First-principles data

## NaBa₂Cu₃S₅ in C2/m, #12, on the r2SCAN structure
DFT-HSE06 results
calculated bandgap: 1.58 eV

## W₅B₂₁ in P6₃/m, #176
revTPSS results
formation energy from the elements: -0.24 eV atom⁻¹

## AuI in P4₂/ncm, #138
DFT-HSE06 results
calculated bandgap: 3.64 eV

## cotunnite-type SnCl2 in Pnma
r²SCAN0 results
average volume per atom: 28.2 A^3/atom
observed: volume 26.49 Å³/atom (diffraction)

## CsVO₃ in Pbcm, #57
RPBE results
remark: it relaxed far from the starting structure
formation energy from the elements: -2.32 eV atom⁻¹

## GdFeO₃ in Pnma, #62
optB86b-vdW results
local spin moment on Gd: 6.79 μ_B
local spin moment on Fe: 3.51 μ_B

## fluorite-type SrCl₂, on the r2SCAN+rVV10 structure
G₀W₀@r²SCAN results
calculated bandgap: 8.11 eV
observed: band gap 7.5 eV

## NaInTe2 in I4/mcm
rVV10 results
average volume per atom: 32.1 A^3/atom
observed: volume 31.53 Å³/atom (diffraction)

## Na2Be4(B2O5)(BO3)2 in P1
PBE0 results
formation energy from the elements: -2.61 eV atom⁻¹

## BaFeF₄ in Cmc2₁, #36
r²SCAN0 results
local spin moment on Fe: 3.45 μ_B
observed: ordered moment 4.2 μB (for Fe)

## chalcocyanite (CuSO₄)
HSEsol results
remark: of the electrons alone, at long wavelengths
refractive index (RI): 1.74
optical anisotropy Δn: 0.0210
observed: refractive index 1.733 (at 589 nm, 298 K)

## Cd4As2I3 in Pa-3
r²SCAN0 results
calculated bandgap: 3.08 eV